DFT results

Formula & Symmetry & Case & Theory & Remark & Result & expt. \\
\hline
ordered Sn$_{0.8}$Ge$_{0.2}$Se$_2$ & P-3m1, #164 & - & HSE06+D3(BJ) & - & computed largest energy gap near the Fermi level 0.781 eV; computed electronic gap between occupied and empty levels 0.781 eV & - \\
Ge5Si & P31m & - & r2SCAN meta-GGA & - & lattice parameter a 6.869 Å; c lattice constant 6.543 Å & - \\
ordered ZrS$_{0.4}$Se$_{1.6}$ & P-1, #2 & arsenic on the sulfur site ($\mathrm{As_{S}}$), 1 in 4 & BEEF-vdW & doubtful: it includes the strain energy of another functional's geometry & ΔE$_{sub}$ 2.45 eV & - \\
ScPdCu$_4$ & F-43m, #216 & - & GGA-PBEsol & - & heat of formation -0.35 eV/atom & - \\
V$_{11}$Co & Immm, #71 & - & EV93 & - & DOS near E$_F$ (about ±0.4 eV) 1.297 states/eV per atom & - \\
CaIn$_2$SnO$_6$ & R3, #146 & neutral calcium self-interstitial ($\mathrm{Ca_{i}}$), 30-atom cell & HSE06 hybrid DFT & - & computed largest energy gap near the Fermi level 1.544 eV; computed electronic gap between occupied and empty levels 0.938 eV & - \\
Sr$_2$Ni$_3$Pd$_3$Sn & P1, #1 & - & GGA-PBEsol & - & longitudinal wave velocity of the polycrystalline aggregate 4.157 km s⁻¹; isotropic aggregate V$_S$ 1.971 km s⁻¹; θ$_D$ from the mean sound velocity 251.9 K & - \\
Rb2KMnF6 & I4/m & neutral F vacancy (4-fold site), 30-atom cell & GGA-PBEsol & - & computed electronic gap between occupied and empty levels 0.000 eV & - \\
BeCd$_4$Se$_5$ & I-4, #82 & - & r2SCAN meta-GGA & - & lattice parameter a 9.342 Å; c lattice constant 5.953 Å & - \\
tetragonal SrMoO$_4$ & - & - & PET-OMat-S (machine-learned potential) & - & average volume per atom 15.2 Å³/atom & volume = 14.59 Å³/atom (diffraction) \\
CaSn2Te3 & - & (001) film, about 13 Å thick ({110} on the underlying cubic axes), with Se for the outermost Te & DFT-LDA & - & electron affinity χ 4.61 eV & - \\
Sn$_2$O$_3$ & - & bismuth on the tin site ($\mathrm{Bi_{Sn}}$) (6-fold site) in a sheet, 1 in 12 & WC & doubtful & electron affinity χ 5.35 eV & - \\